Calculated properties

1. monoclinic Bi4O9B2 in P21/c, #14: r²SCAN enthalpy of formation -1.76 eV/atom
2. chalcopyrite SnCdAs2 in I-42d, #122: vdW-DF3-opt2 V/N 28.6 Å3/atom
3. siderite (FeCO3): rVV10 (remark: in its own antiferromagnetic order) magnetization M 0.00 Bohr magnetons per atom
4. rhombohedral Sb2Te3 in R-3m, #166: BEEF-vdW polycrystalline shear modulus G 9.84 GPa, aggregate Young's modulus 22.9 GPa, isotropic Poisson's ratio 0.165, elastic stiffness constant C11 54.9 GPa, elastic stiffness constant C12 12.6 GPa, elastic stiffness constant C13 4.5 GPa; vs experiment: shear modulus = 18 GPa (polycrystal, 300 K, resonant ultrasound), Young's modulus = 45 GPa (polycrystal, 300 K, resonant ultrasound)
5. monoclinic Na6Si3OS8 in P21/c, #14: optB88-vdW enthalpy of formation -1.30 eV/atom
6. zinc-blende InAs in F-43m: BLYP V/N 31.5 Å3/atom; vs experiment: volume = 27.79 Å³/atom (diffraction)
7. hexagonal GaCr2C in P63/mmc, #194: HSE enthalpy of formation 0.02 eV/atom
8. Nb: AM05 unit cell dimension a 3.269 angstrom; vs experiment: a = 3.301 Å (bcc, 293 K, hydrogen-free)
9. cubic Laves phase Pt2Tm: revPBE+D3 (remark: 4f moments left out) magnetization M 0.00 Bohr magnetons per atom
10. cubic BiNaCs2Cl6 in Fm-3m, #225: rVV10 unit cell dimension a 10.830 angstrom; vs experiment: a = 10.839 Å (cubic double perovskite, single crystal, 300 K, X-ray diffraction)
11. cubic Fe5Eu3O12 in Ia-3d, #230: PBE+U polycrystalline shear modulus G 63.7 GPa, aggregate Young's modulus 165 GPa, isotropic Poisson's ratio 0.292, elastic stiffness constant C11 222 GPa, elastic stiffness constant C12 86.8 GPa, elastic stiffness constant C13 86.8 GPa; vs experiment: shear modulus = 74.5 GPa (garnet, 298 K, Hill average of single-crystal stiffnesses), Young's modulus = 192.6 GPa (garnet, 298 K, Hill average of single-crystal stiffnesses), Poisson's ratio = 0.293 (garnet, 298 K, Hill average of single-crystal stiffnesses), C11 = 251 GPa (garnet, single crystal, 300 K), C12 = 107 GPa (ultrasonic velocities)
12. orthorhombic ZnAs, on the r2SCAN structure: HSE calculated min. direct gap 1.39 eV
13. V2GeC in P63/mmc: LAK polycrystalline shear modulus G 111 GPa, aggregate Young's modulus 280 GPa, isotropic Poisson's ratio 0.261, elastic stiffness constant C11 305 GPa, elastic stiffness constant C12 125 GPa, elastic stiffness constant C13 148 GPa
14. orthorhombic Ag2SO4: GGA-PBE V/N 14.7 Å3/atom; vs experiment: volume = 13.40 Å³/atom (diffraction)
15. orthorhombic KCN in Pmmn, #59: r²SCAN+rVV10 calculated electronic band gap 5.56 eV
16. cubic SrN2O6 in Pa-3, #205: GGA-PBEsol enthalpy of formation -1.23 eV/atom; vs experiment: formation enthalpy = -975.9 kJ/mol (298 K)
17. orthorhombic SnGaKSe4 in I222, #23: PBE0 calculated min. direct gap 3.54 eV; vs experiment: SnGaKSe4 (γ, cubic, Pa-3): band gap = 2.1 eV
18. triclinic NaCaB5O6(OH)6·5H2O in P-1, #2: r²SCAN V/N 8.4 Å3/atom; vs experiment: volume = 8.61 Å³/atom (diffraction)
19. 1T-ZrSe2 in P-3m1: vdW-DF-cx V/N 24.6 Å3/atom
20. cubic PdErSb in F-43m, #216: r²SCANh V/N 22.9 Å3/atom
21. Nb5Si3 in I4/mcm: PBE+D3 V/N 15.7 Å3/atom; vs experiment: volume = 15.91 Å³/atom (diffraction)
22. corundum-type Ta2Mg4O9 in P-3c1, #165: HSE06+D3 calculated electronic band gap 6.05 eV
23. OsTe2 in Pa-3: HSE06+D3 calculated min. direct gap 0.61 eV
24. rhombohedral TiF3: MS2 spin moment per Ti atom 0.71 μB